compound & space group & system & theory & result & experiment \\
\hline
CaNiO2 & P4/mmm & at 4 GPa & DFT-LDA & computed band gap 0.00 eV & - \\
Ni$_2$AuSn & #40 & at 4 GPa & DFT (PBEsol) & volume 14.1 Å³ per atom & - \\
Pb$_2$ZnGe$_2$O$_7$ & #113 & - & DFT (PBEsol) & volume 15.2 Å³ per atom & - \\
double perovskite barium iron molybdenum oxide & - & - & WC & magnetic moment 0.40 μB per atom & saturation moment per atom = 0.372 μB (polycrystal, 10 K, SQUID magnetometry) \\